Q: What does optB88-vdW give for NiMo2Ta (space group R-3m, no. 166)?
A: The density of states N(E) averaged over approximately EF ± 0.2 eV is 0.943 states/eV per atom and the mean Fermi velocity ⟨vF⟩ is 3.983 10⁵ m/s.

Q: What does HSE06 give for SrMoTeO6 (space group P312)?
A: The formation enthalpy is -1.82 eV per atom.

Task: estimate the HSE03 result for WMo3Se3Te5 (space group P3m1) (+1.5% biaxial strain in the (0001) plane).
Answer: calculated E_gap 0.23 eV

Q: What does PBEsol+DMFT give for TiTa3B4 (space group Pmm2)?
A: The maximum long-time d-shell magnetic moment in the paramagnetic phase is 0.040 Bohr magnetons, the largest instantaneous d-electron local moment is 1.559 Bohr magnetons and the quasiparticle mass enhancement 1/Z is 1.027.

Q: What does MACE-MPA-0+D3(BJ) (machine-learned potential) give for GaSc3In2N6 (space group Pm, no. 6)?
A: The bulk modulus B0 is 192 GPa.

Task: estimate the LDA result for CoRu3TaTi3 (space group P4mm, no. 99).
Answer: calculated E_gap 0.00 eV

Task: estimate the r2SCAN result for BiZrSc (space group I4/mmm, no. 139) ((110) in-plane biaxial strain of -3%).
Answer: a 4.226 Å, c 15.72 Å, ρ_calc 8.175 g/cm3, average nearest-neighbor distance 2.923 Å, shortest Bi–neighbor distance in the first coordination shell 2.930 Å and longest Bi–neighbour distance in the first coordination sphere 3.101 Å

Q: What does PBEsol give for InB7P6As2 (space group P3m1)?
A: The formation enthalpy is -0.26 eV per atom.

Q: What does HSE06 give for InN (space group P42/mnm)?
A: The calculated direct band gap is 0.836 eV.
In experiments on InN (wurtzite, P63mc), the band gap is 0.7 eV (298 K, approximate).

Task: estimate the MACE-MPA-0+D3(BJ) (machine-learned potential) result for InRbAsH (space group P6_3mc, no. 186).
Answer: formation enthalpy -0.33 eV per atom

Task: estimate the SevenNet-0 (machine-learned potential) result for Pb3ZnSe2Te2 (space group R-3m).
Answer: V/N 29.3 Å³ per atom

Task: estimate the r2SCAN result for Tl2MgSiTeSe3 (space group Cm, no. 8).
Answer: formation enthalpy -0.71 eV per atom

Task: estimate the HSE06 result for SrMnO3 (space group R-3c) (spins ferromagnetic).
Answer: V/N 10.9 Å³ per atom
Experiment gives SrMnO3 (P63/mmc) a volume of 11.64 Å³/atom (diffraction).

Q: What does PET-OMat-S (machine-learned potential) give for HfZr2N (space group Cmc21)?
A: The lowest zone-center optical phonon frequency (negative if imaginary) is 73.42 cm⁻¹.

Task: estimate the r2SCAN result for CoFe (space group R-3m, no. 166) (remark: doubtful: it relaxed to a cell whose proportions differ from the given one's by over 8%).
Answer: net magnetic moment μ 2.35 μB/atom
Experimentally, CoFe (ordered CsCl type, Pm-3m) has a saturation moment per atom of 2.5 μB (298 K, atomically ordered, approximate value).

Task: estimate the r2SCAN result for orthorhombic NbKO3 (+1.5% shear, axes [001] and [100]).
Answer: strain energy 0.660 meV atom⁻¹ and shearing stress 1.231 GPa

Task: estimate the SevenNet-0 (machine-learned potential) result for A15 Ti3Ir (space group Pm-3n) (remark: doubtful: the cell is unstable against strain in DFT).
Answer: VRH shear modulus G 30.56 GPa, VRH Young's modulus 86.64 GPa, elastic tensor component C11 216.8 GPa, elastic tensor component C12 154.5 GPa, elastic tensor component C44 30.19 GPa and Poisson's ratio νH in the Hill approximation 0.418

Task: estimate the EAM (force field) result for Au7Co3 (space group C2/m, no. 12).
Answer: V/N 15.2 Å³ per atom

Task: estimate the HSE06 result for MgPb4SSe4 (space group I4/m) (+1% biaxial strain in the (001) plane, other dimensions held).
Answer: average nearest-neighbor distance 2.842 Å, shortest S–neighbor distance in the first coordination shell 2.925 Å and longest S–neighbour distance in the first coordination sphere 3.045 Å

Task: estimate the LAK result for MoCu3Te4 (space group P-43m) (remark: doubtful: a missing or small moment may come from starting with too little spin, or none).
Answer: density of states N(E) averaged over approximately EF ± 0.2 eV 0.791 states/eV per atom

Task: estimate the PET-MAD-S 1.6 (machine-learned potential) result for Hg4MgS4Se (space group Imm2, no. 44).
Answer: V/N 26.1 Å³ per atom

Q: What does MS1 give for Ti4RuAlC2 (space group P-6m2)?
A: The formation enthalpy is -0.67 eV per atom.

Q: What does r2SCAN give for Zn5Cd (space group Cmmm, no. 65)?
A: The V/N is 15.7 Å³ per atom.

Task: estimate the mBEEF result for ScHf2VC4 (space group P2/m) (-1.5% biaxial strain in the (010) plane).
Answer: density of states N(E) averaged over approximately EF ± 0.2 eV 0.170 states/eV per atom

Q: What does PET-OMat-S (machine-learned potential) give for CrPbS2 (space group P4/nmm, no. 129)?
A: The V/N is 22.8 Å³ per atom.

Task: estimate the rev-vdW-DF2 result for VTe2 (space group P6_3mc, no. 186) (under biaxial strain of +2.25% in the (0001) plane, other dimensions fixed) (remark: doubtful: the average over energy may be far from the value at the Fermi level itself, and can even change the other way).
Answer: density of states N(E) averaged over approximately EF ± 0.2 eV 0.764 states/eV per atom

Q: What does r2SCAN give for Ta4Ga3Al (space group Pmm2) (+1.5% uniaxial strain along [001])?
A: The density of states N(E) averaged over approximately EF ± 0.2 eV is 0.226 states/eV per atom, the strain energy is 2.616 meV atom⁻¹ and the tension-positive uniaxial stress is 3.314 GPa.

Task: estimate the r2SCAN result for InNiCuMg (space group F-43m, no. 216).
Answer: elastic tensor component C44 79.61 GPa, Poisson's ratio νH in the Hill approximation 0.314, longitudinal acoustic velocity (polycrystalline average) 4.821 km/s, vt (polycrystal) 2.510 km/s and elastic-constant Debye temperature TD 339.6 K

Task: estimate the r2SCAN+rVV10 result for PtSnS4 (space group P2/m, no. 10).
Answer: calculated direct band gap 1.577 eV

Task: estimate the HSE06 result for BiLi5O5 (space group C2/m, no. 12).
Answer: calculated E_gap 2.99 eV

Q: What does PBEsol give for Y4Co3Zn (space group Pmm2) (-1% biaxial strain in the (010) plane)?
A: The V/N is 20.0 Å³ per atom.

Q: What does r2SCAN give for Sn2NiCu5 (space group R3m, no. 160)?
A: The a is 4.267 Å, the c is 20.91 Å, the ρ_calc is 9.274 g/cm3 and the average nearest-neighbor distance is 2.591 Å.